[DFT-PBEsol] SrPtSi2 [No. 166] (remark: without LO-TO splitting): ω_max(Γ) = 302 cm-1
[PET-OMAD-S (machine-learned potential)] antiperovskite Sc3AlN: formation energy per atom = -1.2 eV per atom
[PBEsol+D3(BJ)] AgInSTe [No. 24]: atomic volume = 27 Å^3/atom
[DFT-r2SCAN] Hf3Mo2WN6 [No. 155]: formation energy per atom = -1.0 eV per atom
[DFT-r2SCAN] Cs2As2TeSSe4 [No. 1]: atomic volume = 36 Å^3/atom
[DFT-r2SCAN] CsAlSe2 [Ama2]: average ε∞ = 3.316, n∞ (orientational average) = 1.821
[DFT-PBEsol] Mg2LaCuP3 [No. 194]: lowest Γ-point phonon frequency excluding acoustic modes (imaginary reported as negative) = 10.93 cm-1
[DFT-r2SCAN] HgWO4 [No. 15]: b-axis lattice constant = 6.073 Å, c = 5.145 Å, D_calc = 9.073 g/cm³, avg. NN distance rNN = 1.861 Å, β angle of the conventional unit cell = 112.6 degrees, average distance between W and its 4 nearest neighbours = 1.842 Å [lab value: a = 11.361, b = 6.013, c = 5.148 Å (neutron powder diffraction, on the paper's own axes), density 9.212 g/cm³ (monoclinic)]
[DFT-PBEsol] MnFe2Co3Si6 [C2/m]: net spin moment = 0.1 Bohr magnetons per atom
[DFT-HSE06] Ag2CoSiO4 [No. 121]: atomic volume = 13 Å^3/atom
[DFT-PBEsol] Ga4AlPAs4 [No. 160], under biaxial strain of -2.25% in the (0001) plane, other dimensions fixed: lowest Γ-point phonon frequency excluding acoustic modes (imaginary reported as negative) = 43.81 cm-1
[DFT-PBEsol] Sc3Hf2AlRh6 [No. 71]: formation energy per atom = -1.0 eV per atom
[vdW-DF-cx] CuAlSn2O6 [No. 146] (remark: doubtful: the average over energy may be far from the value at the Fermi level itself, and can even change the other way): DOS near EF (about ±0.2 eV) = 0.690 states/eV per atom
[PBEsol+SOC] Y4FeRuNi2 [No. 139] (remark: doubtful: it includes the strain energy of another functional's geometry): ΔE_mix vs. P4/mmm Y2RuNi and P4/mmm Y2FeNi = -12.11 meV/atom
[HISS] Co3NiSi8 [No. 221], under biaxial strain of +4.5% in the (110) plane, other dimensions fixed: theoretical bandgap energy = 0.0 eV
[DFT-PBEsol] TaMo2Pt [No. 40]: incompressibility = 270 GPa